## ScNbO4 (scandium niobate) [C2/m, #12], (110) face, film 11.1 angstroms in thickness
HISS+SOC results
theoretical band gap: 5.86 eV
observed: bulk ScNbO4 (monoclinic wolframite-type, P2/c): band gap = 4.8 eV (powder, UV-vis diffuse reflectance)

## MnSnSe4 [C2/m]
MACE-MPA-0 (machine-learned potential) results
remark: doubtful: it includes the strain energy of another functional's geometry
energy of formation: -0.39 eV/atom

## Ag1 In3 Ir2 Y3 [P31m, #157], Zn substitutional on Ir, 1 in every 6 substituted
mTASK results
density of states within about 0.4 eV of the Fermi level: 0.486 states/eV per atom

## K1 Rh1 Se2 (11-20) [R-3m, #166], film 7.7 angstroms in thickness
HSE06 hybrid DFT results
theoretical band gap: 1.12 eV

## Mg5 Pt3 [P-1, #2], neutral Mg-site vacancy (site 2 of 3), cell size N_atoms = 32
r2SCAN meta-GGA results
density of states within about 0.4 eV of the Fermi level: 0.328 states/eV per atom

## Bi1 K2 S4 Y1 [P2/m, #10], neutral Y-site vacancy, 32-atom supercell, referenced to the pure elements
PET-OMat-S (machine-learned potential) results
defect formation energy: 9.33 eV

## Bi4 Ti1 [P4/mcc, #124]
GGA-PBEsol results
bulk modulus: 36 GPa

## Mo2 Nb1 V1 (110) [Fm-3m, #225], film 4.4 angstroms in thickness
r2SCAN meta-GGA results
surface energy: 2.74 J/m2